{"formula": "orthorhombic Sn₂GeSiO₈", "sg": "Cmm2, orthorhombic", "xc": "rigid-ion Morse (force field)", "V/N [Å3/atom]": 10.4}
{"formula": "monoclinic In₂GaAlP₄", "sg": "Pm, monoclinic", "xc": "DFT (PBE)", "V/N [Å3/atom]": 23.5}
{"formula": "hexagonal MgZn₂O₃", "sg": "P6₃mc, hexagonal", "xc": "DFT-LDA", "V/N [Å3/atom]": 11.6}
{"formula": "monoclinic Mg₂ScGa₃O₈", "sg": "Cm, monoclinic", "case": "under biaxial strain of -0.75% in the (001) plane", "xc": "MACE-MPA-0+D3(BJ) (machine-learned potential)", "V/N [Å3/atom]": 11.0}
{"formula": "WMo3N4", "sg": "P-1", "xc": "DFT (PBE)", "V/N [Å3/atom]": 10.1}
{"formula": "rhombohedral MnVO₃", "sg": "R3̄, rhombohedral", "case": "1.5 GPa", "xc": "DFT (PBE)", "V/N [Å3/atom]": 10.2}
{"formula": "triclinic Al₂Ga₄P₃As₃", "sg": "P1, triclinic", "case": "-2% uniaxial strain parallel to [010]", "xc": "GFN1-xTB (tight binding)", "V/N [Å3/atom]": 22.3}
{"formula": "SnMoS3Se", "sg": "P3m1", "xc": "PBE+D3(BJ)", "V/N [Å3/atom]": 20.1}
{"formula": "tetragonal Hf₃ZrSe₈", "sg": "P4̄m2, tetragonal", "xc": "DFT (PBEsol)", "V/N [Å3/atom]": 23.1}
{"formula": "orthorhombic MnFe₂Co₈Ni", "sg": "Cmm2, orthorhombic", "case": "under biaxial strain of -3.6% in the (001) plane", "xc": "SevenNet-l3i5 (machine-learned potential)", "V/N [Å3/atom]": 11.0}
{"formula": "tetragonal NiAl₇", "sg": "I4/mmm, tetragonal", "case": "under biaxial strain of +3.6% in the (001) plane", "xc": "DFT (r2SCAN)", "V/N [Å3/atom]": 15.7}
{"formula": "orthorhombic ScVGe₄", "sg": "F222, orthorhombic", "xc": "DFT (PBEsol)", "V/N [Å3/atom]": 15.8}
{"formula": "δ′-NbN", "sg": "P6₃/mmc, hexagonal", "xc": "DFT (PBEsol)", "V/N [Å3/atom]": 10.4, "expt.": "volume = 10.55 Å³/atom (diffraction)"}
{"formula": "orthorhombic FeSb₂", "sg": "Pnnm, orthorhombic", "xc": "MACE-MPA-0 (machine-learned potential)", "V/N [Å3/atom]": 20.2, "expt.": "volume = 20.32 Å³/atom (diffraction)"}
{"formula": "orthorhombic KAlRu₂O₆", "sg": "Imm2, orthorhombic", "case": "under biaxial strain of -0.5% in the (001) plane", "xc": "DFT (PBEsol)", "V/N [Å3/atom]": 10.6}
{"formula": "hexagonal ZrSe₂", "sg": "P6₃/mmc, hexagonal", "xc": "GFN1-xTB (tight binding)", "remark": "doubtful: it relaxed to a cell whose proportions differ from the given one's by over 8%", "V/N [Å3/atom]": 23.9}
{"formula": "C15 CaAl₂", "xc": "PET-OMAD-S (machine-learned potential)", "V/N [Å3/atom]": 20.9, "expt.": "volume = 21.49 Å³/atom (diffraction)"}
{"formula": "trigonal InGa₃Sb₄", "sg": "P3m1, trigonal", "xc": "PET-MAD-S 1.6 (machine-learned potential)", "V/N [Å3/atom]": 30.4}
{"formula": "rhombohedral SrAl₂SnO₆", "sg": "R32, rhombohedral", "case": "12 GPa", "xc": "CHGNet 0.3.0 (machine-learned potential)", "V/N [Å3/atom]": 10.1}
{"formula": "orthorhombic Sb₃InO₄Se₂", "sg": "Amm2, orthorhombic", "xc": "DFT (PBEsol)", "V/N [Å3/atom]": 16.6}
{"formula": "cubic Pb₂CrTaO₆", "sg": "Fm3̄m, cubic", "xc": "PBE+U", "V/N [Å3/atom]": 13.0}
{"formula": "orthorhombic NaLi₃H₄", "sg": "Pmmm, orthorhombic", "case": "under biaxial strain of +1.5% in the (100) plane", "xc": "DFT (PBE)", "V/N [Å3/atom]": 9.9}
{"formula": "HfVN2", "sg": "Pmma", "case": "Pmm2 order with 67% unlike pairs", "xc": "SevenNet-l3i5 (machine-learned potential)", "V/N [Å3/atom]": 10.5}
{"formula": "tetragonal Pb₂Zn₃P₂O₂", "sg": "I4/mmm, tetragonal", "case": "-3.6% uniaxial strain parallel to [100]", "xc": "PET-OMat-S+D3(BJ) (machine-learned potential)", "V/N [Å3/atom]": 16.4}
{"formula": "PdPtAu2", "sg": "P-6m2", "xc": "MACE-MPA-0 (machine-learned potential)", "V/N [Å3/atom]": 16.8}
{"formula": "tetragonal Ba₃TaTi₂O₉", "sg": "P4/mmm, tetragonal", "case": "3 GPa", "xc": "DFT (PBE)", "V/N [Å3/atom]": 13.2}
{"formula": "Ta3VO10", "sg": "P4mm", "xc": "PET-OMat-S (machine-learned potential)", "V/N [Å3/atom]": 18.4}
{"formula": "trigonal Al₂HfZrSi₂", "sg": "P3̄m1, trigonal", "xc": "DFT (PBE)", "V/N [Å3/atom]": 16.9}
{"formula": "orthorhombic Ga₃P₂As", "sg": "F222, orthorhombic", "xc": "DFT (PBEsol)", "V/N [Å3/atom]": 21.4}
{"formula": "CsTlPb2F6", "sg": "R3", "case": "+1% biaxial strain in the (0001) plane", "xc": "SevenNet-0 (machine-learned potential)", "V/N [Å3/atom]": 22.7}
{"formula": "LiAgCl2", "sg": "R-3m", "case": "-3% uniaxial strain along [0001]", "xc": "DFT (PBE)", "V/N [Å3/atom]": 19.6}
{"formula": "monoclinic ZrTi₅N₆", "sg": "C2/m, monoclinic", "case": "+1.5% uniaxial strain parallel to [100]", "xc": "GFN1-xTB (tight binding)", "V/N [Å3/atom]": 9.3}